Simulation summary

revPBE predicts that matlockite (PbFCl) (P4/nmm) (at 4 GPa) has an electron effective mass m* of 0.40 m_e.

TPSS predicts that ordered W$_{0.75}$Mo$_{0.25}$Se$_2$ (Imm2) (-2.25% biaxial strain in the (010) plane) (remark: doubtful) has a hole conductivity effective mass (directional harmonic mean) of 1.033 m_e.

PBE gives Li$_4$AgBr$_5$ (I4/mmm) (at 0.5 GPa) a volume of 21.8 Å^3/atom.

SevenNet-l3i5 (machine-learned potential) predicts that MnCoNiSi (F$\bar{4}$3m) has a volume of 11.3 Å^3/atom.

WC predicts that RuCoPtNi (Pmmm) has a density of states within about 0.2 eV of the Fermi energy of 1.611 states/eV per atom, a ⟨v$_F$⟩ of 2.724 10⁵ m/s, a spin polarisation near the Fermi level of -10.01 % and a maximum site-projected spin moment of 1.333 μB.

r²SCAN gives ordered In$_{0.5}$Al$_{0.5}$N (R3m) (on the lattice of InGaN2) a mean nearest-neighbour distance of 1.975 angstrom and a ⟨d$_{NN}$⟩ (Al site, 4-fold coordination) of 1.984 angstrom.

PBE predicts that BaLaSn$_2$O$_6$ (R32) has a unit cell dimension a of 6.002 angstrom, a lattice constant c of 14.56 angstrom, a ρ$_{calc}$ of 6.685 g/cc, a mean nearest-neighbour distance of 2.237 angstrom, a d$_{min}$(Ba–first shell) of 2.672 angstrom and a longest Ba bond length in the first coordination shell of 2.672 angstrom.

PBE predicts that GeTiO$_3$ (R$\bar{3}$) (remark: without LO-TO splitting) has a top zone-centre optical mode of 665 1/cm.

PBEsol predicts that ordered Ge$_{0.5}$Si$_{0.5}$O$_2$ (Cmmm) has a G$_{Hill}$ of 166.5 GPa and an isotropic Young's modulus in the Voigt–Reuss–Hill (VRH) scheme of 412.2 GPa.

PBEsol predicts that AlCu (R$\bar{3}$m) (-3% biaxial strain in the (0001) plane, other dimensions held) (remark: doubtful) has an E(ε) − E(0) of 23.13 meV atom⁻¹.

PBEsol predicts that LaRu$_3$Si$_2$ (P6/mmm) (+2% biaxial strain in the (10-10) plane, other dimensions held) has a density of states within about 0.2 eV of the Fermi energy of 0.996 states/eV per atom, an E(ε) − E(0) of 17.28 meV atom⁻¹ and an average in-plane normal stress (+ tensile, − compressive) of 7.978 GPa.

PBEsol gives ZrTaN$_2$ (P$\bar{3}$m1) a ρ$_{calc}$ of 10.94 g/cc, a mean nearest-neighbour distance of 2.236 angstrom, a unit cell dimension a of 3.004 angstrom, a lattice constant c of 5.830 angstrom and a ⟨d$_{NN}$⟩ (Zr site, 6-fold coordination) of 2.328 angstrom.

TPSS predicts that ScAuGe (P6$_3$mc) (at 5 GPa) has a volume of 17.8 Å^3/atom. Experiment gives ScAuGe (P63mc) at ambient pressure a volume of 18.34 Å³/atom (diffraction).

PET-OMat-S (machine-learned potential) gives ordered AlP$_{0.5}$As$_{0.5}$ (R3m) (-1.5% uniaxial strain along [1-100], other dimensions held) an E(ε) − E(0) of 2.244 meV atom⁻¹ and a uniaxial stress σ (positive in tension) of -2.155 GPa.

PBEsol predicts that rock-salt indium phosphide (Fm$\bar{3}$m) (remark: without LO-TO splitting) has a top zone-centre optical mode of 169 1/cm. Experimentally, InP (zinc blende, F-43m) has a highest zone-centre phonon of 302 cm⁻¹ (confocal micro-Raman).

PET-OMAD-S (machine-learned potential) gives 4H-zinc sulfide (P6$_3$mc) (started as P63mc (form 2)) a volume of 19.2 Å^3/atom. In experiments on it, the volume is 19.81 Å³/atom (4-layer polytype, diffraction).

MACE-MPA-0 (machine-learned potential) gives InGa$_6$P$_2$Sb$_5$ (R3m) a volume of 28.0 Å^3/atom.

PBEsol predicts that Cu$_2$NiIn (F$\bar{4}$3m) has a density of states within about 0.2 eV of the Fermi energy of 0.440 states/eV per atom and a ⟨v$_F$⟩ of 7.959 10⁵ m/s.

PET-OMat-S (machine-learned potential) predicts that Ga$_5$AlP$_6$ (P3m1) has a volume of 20.9 Å^3/atom.

PBEsol gives Ga$_2$AlP$_3$ (P3m1) (+2.4% biaxial strain in the (0001) plane) a unit cell dimension a of 3.947 angstrom, a lattice constant c of 18.66 angstrom, a ρ$_{calc}$ of 3.421 g/cc, a mean nearest-neighbour distance of 2.364 angstrom, a d$_{min}$(Ga–first shell) of 2.358 angstrom and a longest Ga bond length in the first coordination shell of 2.400 angstrom.

PBE gives Cs$_5$SrCaP$_3$ (I$\bar{4}$m2) an E$_f$ of -0.43 eV atom⁻¹.

PBE predicts that AgInAsCl (I2$_1$2$_1$2$_1$) has a unit cell dimension a of 6.275 angstrom, a unit cell dimension b of 6.712 angstrom, a lattice constant c of 11.32 angstrom, a ρ$_{calc}$ of 4.640 g/cc, a mean nearest-neighbour distance of 2.594 angstrom and a d$_{min}$(Ag–first shell) of 2.538 angstrom.

PET-MAD-S 1.6 (machine-learned potential) predicts that CdCuAl2 (P-3m1) has a bulk elastic modulus of 71 GPa.

r2SCAN+rVV10 gives TiTa$_2$CN$_2$ (P$\bar{3}$m1) (remark: doubtful: it includes the strain energy of another functional's geometry) an E$_f$ of -1.31 eV atom⁻¹.

LDA predicts that rhombohedral Sr2LaRuO6 (strontium lanthanum ruthenium oxide) (R-3, No. 148) has a maximum site-projected spin moment of 1.509 μB.

PBEsol predicts that Na$_3$Cl$_2$Br (I4/mmm) (+3% biaxial strain in the (110) plane) has a volume of 24.4 Å^3/atom.

LAK predicts that NaMnVF$_6$ (P4$_2$nm) (+1% biaxial strain in the (001) plane) has a magnetization M of 0.78 μ_B/atom.

WC gives NbWSe$_4$ (P$\bar{6}$m2) (-3.6% biaxial strain in the (0001) plane) a calculated energy band gap of 0.00 eV.

rev-vdW-DF2 predicts that BN (P-6m2) has a volume of 5.9 Å^3/atom. In experiments on BN (F-43m), the volume is 5.91 Å³/atom (diffraction).

PBE predicts that an atomically thin sheet of ordered W$_{0.5}$Mo$_{0.5}$SSe (+3.2% uniaxial strain along a shortest lattice vector) has a unit cell dimension a of 3.352 angstrom, a unit cell dimension b of 5.585 angstrom, a mean nearest-neighbour distance of 2.456 angstrom, a thickness excluding van der Waals radii of 3.354 angstrom, a d$_{min}$(S–first shell) of 2.408 angstrom and a longest S bond length in the first coordination shell of 2.440 angstrom.

PBEsol gives NiAgCu$_2$ (P$\bar{3}$m1) a lowest zone-center optical phonon frequency (negative if imaginary) of 62.89 1/cm.

HSEsol predicts that titanium dioxide (TiO$_2$) (P3$_2$21) has a calculated energy band gap of 4.89 eV. Experimentally, TiO2 (phase not stated) has a band gap of 3.12 eV (300 K).